Simulation summary

crystal, space group, system, measured, method, remark, result
chalcopyrite beryllium silicon nitride, I-42d, -, BeSiN2 (Pna21): volume 8.36 Å³/atom (diffraction), r²SCAN, -, V/N 8.3 Å3/atom
C2Te2F6, P2_1/c, (10-2) surface plane, -, r2SCAN+D4, -, surface energy per unit area 0.09 J/m^2
MnRuAs, P-62m, "couplings: response, transition: Curie, tesla: 5", -, UppASD on linear response in r2SCAN, -, peak isothermal entropy change in a 5 T field 2.8 J/(kg K); maximum volumetric magnetic entropy change for a field change of 5 T 24 mJ/(cm³ K)
SnIrO4, Cmmm, -, -, r²SCAN, -, E_form -1.31 eV atom⁻¹
Nb3Fe20B6, Fm-3m, (100) surface, -, r²SCAN, -, surface energy per unit area 2.81 J/m^2
TaMnCo4, F-43m, (311) surface plane, -, r²SCAN, -, surface energy per unit area 2.67 J/m^2
Fe13Ga3, Amm2, -, -, r²SCAN, -, density 8.02 g/cm3; energy above the lowest-energy combination of other phases 15 meV per atom; cohesion energy 4.41 eV atom⁻¹; electronic DOS g(EF) 0.57 per eV per atom
La2Co2O3S2, I4/mmm, (105) surface plane, -, r²SCAN, -, ionization potential (IP) 4.11 eV
MgRh2Ge, Fm-3m, -, -, r²SCAN, -, shear modulus G 79 GPa; E 208 GPa
ThSi2-type yttrium disilicide, -, (103) surface plane, -, r²SCAN, -, surface energy per unit area 0.67 J/m^2
Nb6Co16Ge7, Fm-3m, -, -, "r2SCAN+DMFT at 600 K with a fixed double counting, paramagnetic", -, paramagnetic DMFT band gap 0.0 eV; effective mass enhancement from dynamical mean-field theory 1.40; DMFT electronic specific heat coefficient per formula unit 107.0 mJ/(mol K²); maximum DMFT instantaneous local moment √⟨m_z²⟩ 1.69 μB; maximum single-axis long-lived local moment of the paramagnetic phase from DMFT 0.24 μB
KLiTiF6, Pnma, -, -, r²SCAN, -, total magnetic moment per atom 0.00 μB/atom
MnGa4O8, C2/m, -, -, a test of r2SCAN's magnetic order (no splitting calculated), not an altermagnet, average altermagnetic splitting ⟨ΔE⟩ from HSE06 0.000 eV
Mg8Pd, I4/mmm, -, -, r²SCAN, -, E_form -0.14 eV atom⁻¹
Sc2Co, I4/mcm, -, "formation enthalpy -80.2 kJ/mol (give or take 0.02, by direct synthesis calorimetry)", GGA-PBEsol, -, E_form -0.26 eV atom⁻¹
CsLiSO3·2H2O, Cm, -, -, HSE06, -, calculated VBM–CBM gap 6.05 eV
Mg2CdO3, P-3m1, -, -, r²SCAN, -, ion-clamped dielectric constant (r²SCAN) 3.76
RhSnTe, P2_1/c, -, -, r²SCAN, -, V/N 22.6 Å3/atom
Tc2Ge, I4/mmm, -, -, r²SCAN, -, density 10.68 g/cm3; energy above the lowest-energy combination of other phases 10 meV per atom; cohesion energy 5.58 eV atom⁻¹; electronic DOS g(EF) 0.50 per eV per atom
RuPSe, P2_1/c, -, "density 7.14 g/cm³ (arsenopyrite type, 298 K, X-ray density)", r²SCAN, -, density 7.12 g/cm3; energy above the lowest-energy combination of other phases 156 meV per atom; cohesion energy 4.61 eV atom⁻¹
SnSiTe3, P-31m, -, -, r²SCAN, -, calculated VBM–CBM gap 0.00 eV
Na6Zn(SO4)4·2H2O, P-1, -, -, r2SCAN+rVV10, -, total magnetic moment per atom 0.00 μB/atom
DyNiZn, P-62m, -, -, r²SCAN, -, V/N 17.4 Å3/atom
TiSn9O20, C2/m, -, -, r²SCAN, -, V/N 11.9 Å3/atom
Mn9Fe4Ga11, Cmmm, (210) surface, -, r²SCAN, -, surface energy per unit area 1.33 J/m^2
MnGa2, P4/mmm, -, -, r²SCAN, -, largest atom-resolved magnetic moment 2.54 μB; magnetisation μ0M 0.00 T; absolute DOS spin polarization at EF 0.00 %; energetic preference for ferromagnetism over the lowest-lying alternative ordering -30 meV per magnetic atom
RbLiO, Pnma, -, -, r²SCAN, -, bulk modulus 34 GPa
MnNi6As, Fm-3m, -, -, "the calculation of magnetocrystalline anisotropy (cubic symmetry alone, to second order)", -, "MCA constant K from self-consistent r2SCAN calculations 0.00 MJ/m³; MAE per magnetic atom (r2SCAN, self-consistent) 0.000 meV; magnetocrystalline anisotropy field from self-consistent r2SCAN calculations 0.0 T; upper bound on (BH)_max from self-consistent r2SCAN 0 kJ/m³; dimensionless magnetic hardness calculated self-consistently with r²SCAN 0.00"
pyrochlore lutetium stannate, -, (110) surface plane, -, r²SCAN, -, surface energy per unit area 2.03 J/m^2
Cu6CrO8, P-1, -, -, r²SCAN, -, bulk modulus 125 GPa
Li4Mn3O8, R-3m, -, -, r2SCAN+U, -, E_form -2.09 eV atom⁻¹
In2AlAs3, I-4m2, -, -, r²SCAN, -, V/N 26.4 Å3/atom